Within PBEsol, the GeSb2Se4(11-20) surface in R-3m, rhombohedral (5.7-Å-thick slab) (remark: doubtful: the cell's symmetry or starting geometry may have kept it from a lower structure) is found to have a density of states within about 0.2 eV of the Fermi energy of 0.443 states/eV per atom.

The (100) face of Bi2O2S (bismuth oxysulfide) in I4/mmm, tetragonal (5.7-Å-thick slab) was studied in PBEsol, where its nearest-neighbor distance averaged over all atoms equals 2.363 Å, its film thickness (nucleus to nucleus) equals 4.168 Å and its smallest interatomic separation equals 2.109 Å.

Within LDA, a two-dimensional structure of NbS2Br2 in P-1, triclinic (1-layer slab) is found to have a computed bandgap of 1.64 eV.

Within HSE06@PBE, a two-dimensional structure of SnGe3S4Se4 (remark: doubtful) is found to have an ionization potential (IP) of 6.18 eV.

the Al2SeS(100) surface in Pmn2_1, orthorhombic (11.2-Å-thick slab) was studied in r²SCAN, where its EA equals 4.01 eV.

Within PBEsol, the GaAl(010) surface in Cm, monoclinic (4.5-Å-thick slab) is found to have a surface energy σ of 0.93 J m⁻².

the In2GaN3(11-20) surface in P3m1, trigonal (3.4-Å-thick slab) was studied in PBEsol, where its nearest-neighbor distance averaged over all atoms equals 1.937 Å, its film thickness (nucleus to nucleus) equals 1.980 Å and its smallest interatomic separation equals 1.839 Å.

Within r²SCAN, Mg2Cd4Zn4TeS9 in R3m, rhombohedral (pair in the far arrangement) is found to have a cell parameter a of 8.048 Å, a c of 49.90 Å and a minimum distance between the two tellurium atoms of 6.640 Å.

TiCoSi in P31m, trigonal was studied in PBE, where its density of states within about 0.4 eV of the Fermi energy equals 0.735 states/eV per atom.

Within PW91, the (110) surface of fluorite-type CoSi2 in Fm-3m (5.6 Å film) (remark: doubtful: it includes the strain energy of another functional's geometry) is found to have a surface energy σ of 1.63 J m⁻².

A (11-20) thin film of AsP (thickness of about 9 Å, with substitution of the outermost As by Sb) was studied in PBEsol, where its WF equals 4.42 eV.

Ge2N2O in Imm2, orthorhombic was studied in r²SCAN, where its computed bandgap equals 3.23 eV.

Within PBE, a substitutional arsenic impurity at the tellurium site (next to 3 Bi and 3 Sn) in a sheet of SnBiSbTe4 (substitution level 1/16) is found to have a WF of 5.08 eV.

Within PBE, the Ga5P3As2(11-20) surface in R3m, rhombohedral (7.9-Å-thick slab) is found to have a surface energy σ of 0.64 J m⁻².

Mo2S3Se in P21/m was studied in r2SCAN+rVV10 (remark: doubtful), where its electron band mass equals 0.62 m_e.

A sheet of PbSnO2 in P4/nmm (1 layer) was studied in HSE06@PBE (remark: doubtful), where its ionization potential (IP) equals 5.01 eV.

Within LDA, a substitutional arsenic impurity at the oxygen site (site 3 of 6) in Ta3NbO10 in Amm2, orthorhombic (substitution level 1/20) is found to have a total spin moment per cell of 1 μB and a largest atomic spin magnetic moment of 0.654 μB.

Within AM05, S substituting for As (3-fold site) in a sheet of As2Te3 (25% S) (remark: doubtful) is found to have a WF of 4.18 eV.

A substitutional chlorine impurity at the oxygen site (site 1 of 2) in CaPbMo2O8 in I-4, tetragonal (Cl doping level: 6.25%) was studied in PBEsol, where its total spin moment per cell equals 1 μB and its largest atomic spin magnetic moment equals 0.357 μB.

Within r²SCAN, a two-dimensional structure of VSe2 (vanadium diselenide) in P-3m1, trigonal (number of layers: 2) is found to have a computed bandgap of 0.00 eV.

A substitutional sulfur impurity at the fluorine site (site 3 of 3) in Ba2HF3 in R3m, rhombohedral (substitution level 1/12) was studied in PBEsol, where its substitution energy E_sub equals 5.81 eV.

the 2H-SiGe(11-20) surface (7.9 Å film with H-terminated surfaces) was studied in MACE-MPA-0 (machine-learned potential), where its surface energy γ relative to the bulk crystal and gas-phase H2 equals 0.164 J m⁻².

Within r2SCAN+D3(BJ), Al4SbAs3 in P-43m, cubic is found to have a K0 of 72 GPa.

Within LDA, La3Sn7 in Cmmm, orthorhombic is found to have an atomic volume of 26.7 Å³ per atom. Experiment gives La3Sn7 (Cmmm) a volume of 28.15 Å³/atom (293 K, diffraction).

Within PBEsol, In2Ga3As3N2 in C2, monoclinic is found to have an atomic volume of 19.2 Å³ per atom.

Within SevenNet-0+D3(BJ) (machine-learned potential), a sheet of BiSbSe2Te in R3m (2 layers) is found to have an energy of cleavage of 0.47 J m⁻².

A neutral W interstitial in WMoTe4 in P-6m2 (24-atom cell, from the pure elements) was studied in revTPSS (remark: doubtful: it includes the strain energy of another functional's geometry), where its defect formation enthalpy ΔHf equals 2.63 eV.

the Pb3SSeTe(11-20) surface in P3m1, trigonal (4.3-Å-thick slab) was studied in HSE06@PBE, where its EA equals 3.09 eV.

The (110) surface of SiSn in F-43m (6.4 Å film, hydrogen-capped) was studied in PBE, where its z_max − z_min of the non-H nuclei in the slab equals 4.223 Å and its smallest separation between two non-hydrogen atoms equals 2.604 Å.

Within optB88-vdW, Ga4TeSeS2 in P3m1 is found to have an atomic volume of 25.1 Å³ per atom.

A (010) thin film of IrPt (thickness of about 8 Å, with substitution of the outermost Ir by Ni) was studied in r²SCAN, where its density of states within about 0.2 eV of the Fermi energy equals 1.233 states/eV per atom, its DOS spin polarization near EF equals -7.76 % and its largest atomic spin magnetic moment equals 0.816 μB.

A neutral boron vacancy (site 4 of 5) in Al3B5N8 in Cm, monoclinic (32-atom supercell, elemental reference states) was studied in r²SCAN (remark: doubtful: the run may have ended in a false, metastable or unconverged electronic or spin state), where its defect formation enthalpy ΔHf equals 7.25 eV.